We ran the study of doping limits (r2SCAN+rVV10, against HSE06's band edges) on ordered CuAl₅Te₀.₂S₇.₈ (P1) and found that its VBM-referenced Fermi energy at the hole-doping limit is 1.11 eV, its n-type doping limit below the conduction band minimum is 0.78 eV and its lower of the n-type and p-type doping limits is 0.78 eV.
We ran DFT (r2SCAN) on La₇NdBi₇IO₃₂ (P1) and found that its E_f is -2.1 eV atom⁻¹.
When Bi2Hf25Zr13Ge12O104 (I-4) is calculated with DFT (r2SCAN), the average volume per atom is 11 Å³/atom.
We ran r2SCAN+rVV10 on PbSnTe₂ (P4/mmm) and found that its average volume per atom is 33 Å³/atom.
When Rb₂B₃C₂₂ (Cmmm) is calculated with DFT (r2SCAN), the net magnetization is 0.0 μB per atom.
We ran r2SCAN+U, scaled to measurement on KCa₇GaSn₆Te₇O₄₂ (P3) and found that its photoluminescence (PL) emission energy of divalent manganese from r2SCAN with a Hubbard U correction is 1.85 eV.
We ran r2SCAN+rVV10 on the (10-14) facet of ScInTe₂ (R-3m) and found that its surface energy per unit area is 0.4 J m⁻².
We ran DFT (r2SCAN) on Ni2N (P4/mmm) and found that its average volume per atom is 9 Å³/atom.
When V4Au2C3 (R-3m) is calculated with DFT (r2SCAN), the B0 is 222 GPa.
We ran r2SCAN+D4 on the (001) facet of BiCdO₂I (P4mm) (remark: may be polar) and found that its surface energy per unit area is 0.8 J m⁻².
When the (110) facet of TiFeIrGa (F-43m) is calculated with r2SCAN+rVV10, the E_vac − EF is 4.7 eV.
When copper indium sulfide (P1) is calculated with PBE0, the calculated smallest direct gap is 1.64 eV, the crystal density is 4.67 g/cc and the decomposition energy ΔEd (compound minus competing phases) is 24 meV/atom. In experiments on CuInS2 (I-42d), the band gap is 1.5 eV (optical absorption and thermoreflectance). In experiments on CuInS2 (chalcopyrite, I-42d), the density is 4.75 g/cm³.